{"compound": "La3Au4Sn2", "space_group": "No. 12", "system": "(010) slab, 4.7 Å film", "method": "HSE03", "electron work function [eV]": 4.01}
{"compound": "α-sodium trioxovanadate(V)", "space_group": "No. 15", "method": "r2SCAN+D3(BJ)", "volume per atom [Å³ per atom]": 13.5, "observed": "NaVO3 (Cc): volume = 13.74 Å³/atom (diffraction)"}
{"compound": "ScAgGe", "space_group": "P-6m2", "method": "GGA-PBEsol", "electronic density of states near the Fermi level (within about 0.2 eV) [states/eV per atom]": 0.283, "Hill shear modulus [GPa]": 53.93, "polycrystalline Young's modulus (Hill) [GPa]": 136.9, "C11 [GPa]": 193.3, "C12 [GPa]": 95.58, "C13 [GPa]": 55.35}
{"compound": "ZrTi3N4", "space_group": "No. 139", "method": "r²SCAN", "electronic density of states near the Fermi level (within about 0.2 eV) [states/eV per atom]": 0.415}
{"compound": "Ti2N2O", "space_group": "No. 36", "method": "HSE", "volume per atom [Å³ per atom]": 16.2}
{"compound": "Zr2TaSi2", "space_group": "No. 127", "method": "HSE", "B0 [GPa]": 171}
{"compound": "InGa5N6", "space_group": "No. 5", "system": "(100) slab, 14.6 Å film", "method": "HSE", "ionisation energy [eV]": 6.41}
{"compound": "TaNb7", "space_group": "I4/mmm", "system": "(100) surface, 11.6 Å film", "method": "r2SCAN+SOC", "electronic density of states near the Fermi level (within about 0.2 eV) [states/eV per atom]": 1.385}
{"compound": "Hf2ZnN", "system": "(11-20)-oriented slab, about 10 Å thick (on the ordered crystal's own axes)", "method": "HSE", "calculated bandgap [eV]": 0.00}
{"compound": "In2AsSb", "space_group": "No. 26", "method": "r²SCAN", "unit-cell edge length a [angstrom]": 4.467, "b [angstrom]": 7.741, "lattice parameter c [angstrom]": 7.353}
{"compound": "CuAsO4", "space_group": "No. 109", "method": "GGA-PBEsol", "volume per atom [Å³ per atom]": 9.7}
{"compound": "In3AlN3P", "space_group": "No. 156", "system": "substitutional Sn impurity at the In site (next to 4 N), 1 in 12", "method": "r²SCAN", "unit-cell edge length a [angstrom]": 3.571, "lattice parameter c [angstrom]": 11.90, "average distance from the impurity site to the 4 nearest atoms [angstrom]": 2.109, "relative change in volume per atom [%]": 0.243}
{"compound": "BeHg3Zn2Te6", "space_group": "No. 8", "system": "neutral vacancy on the Zn sublattice (site 2 of 2), 36-atom cell", "method": "HSE", "calculated HOMO-LUMO gap [eV]": 0.000}
{"compound": "CuNi5Se8", "space_group": "No. 216", "system": "substitutional Sn impurity at the Ni site (4-fold site), 5% Sn", "method": "r2SCAN+rVV10", "electronic density of states near the Fermi level (within about 0.4 eV) [states/eV per atom]": 0.616}
{"compound": "TaCo3", "space_group": "No. 139", "system": "(100) slab, 5.4 Å film", "method": "GGA-PBEsol", "⟨dNN⟩ [angstrom]": 2.483, "distance between the top and bottom atomic planes of the slab [angstrom]": 3.624, "shortest interatomic contact [angstrom]": 2.446}
{"compound": "MgWSe4", "space_group": "No. 13", "method": "PET-OMAD-S (machine-learned potential)", "ΔHf [eV/atom]": -0.43}
{"compound": "Fe8Pt2NiPd", "space_group": "No. 12", "method": "PET-OMat-S (machine-learned potential)", "ΔHf [eV/atom]": -0.05}
{"compound": "Sc6Al2CN", "space_group": "Fm-3m", "system": "neutral Al vacancy, 40-atom cell, from the pure elements", "method": "DFT-LDA", "remark": "doubtful: it includes the strain energy of another functional's geometry", "defect formation energy [eV]": 4.03}
{"compound": "Sr4LiAg3Te4F4", "space_group": "No. 121", "method": "HSE", "calculated bandgap [eV]": 2.52}
{"compound": "Al3GaPSb3", "space_group": "No. 6", "method": "GGA-PBEsol", "calculated bandgap [eV]": 0.00}
{"compound": "BaFeCoP2", "space_group": "I-4m2", "system": "neutral Fe-on-Co antisite, 25-atom cell, from the pure elements", "method": "GGA-PBEsol", "defect formation energy [eV]": 0.01}
{"compound": "Rb3Cd2Cl7", "space_group": "No. 139", "method": "r²SCAN", "ΔHf [eV/atom]": -1.84}
{"compound": "MnCoPtZn", "space_group": "No. 216", "method": "r²SCAN", "electronic density of states near the Fermi level (within about 0.4 eV) [states/eV per atom]": 0.635, "DOS spin polarization near EF [%]": -35.54, "maximum local spin moment [μ_B]": 3.651}
{"compound": "HgBiAs", "space_group": "No. 160", "system": "(11-20) slab, 10.0 Å film", "method": "r²SCAN", "remark": "doubtful: it includes the strain energy of another functional's geometry", "surface energy per unit area [J m-2]": 0.14}
{"compound": "D88 Zr5Si3", "system": "substitutional Nb impurity at the Zr site (8-fold site), 1 in 20", "method": "SCAN+rVV10", "electronic density of states near the Fermi level (within about 0.4 eV) [states/eV per atom]": 0.489}
{"compound": "Ru2Co", "space_group": "No. 187", "system": "(11-20) slab, 7.9 Å film", "method": "BLYP", "calculated bandgap [eV]": 0.00}
{"compound": "MnCr2O8", "space_group": "No. 147", "system": "nanosheet, 1 layer", "method": "r²SCAN", "EA [eV]": 7.15}
{"compound": "K3CrH6", "space_group": "No. 225", "system": "(110) slab, 11.9 Å film", "method": "BLYP", "remark": "doubtful: it includes the strain energy of another functional's geometry", "surface energy per unit area [J m-2]": 0.33}
{"compound": "WCo4NiSi9", "space_group": "R3m", "system": "neutral Ni interstitial, 45-atom cell", "method": "HISS", "electronic density of states near the Fermi level (within about 0.4 eV) [states/eV per atom]": 0.208}
{"compound": "K3CuC4N4", "space_group": "R3c", "system": "Si substituting for C (2-fold site), 1 in 8", "method": "HSE", "calculated maximum gap around the Fermi energy [eV]": 4.658, "calculated HOMO-LUMO gap [eV]": 4.658}
{"compound": "wurtzite MgTe", "space_group": "P63mc", "system": "In substituting for Mg, 1 in 18", "method": "GGA-PBEsol", "substitutional energy [eV]": 1.89}
{"compound": "Hf3Ir3Co3Al2In", "space_group": "No. 44", "method": "HISS", "electronic density of states near the Fermi level (within about 0.4 eV) [states/eV per atom]": 0.209, "DOS spin polarization near EF [%]": 91.14, "maximum local spin moment [μ_B]": 1.668, "enthalpy of mixing ΔH_mix from the F-43m end members HfIrCoAl and HfIrCoIn [meV atom⁻¹]": 3.968}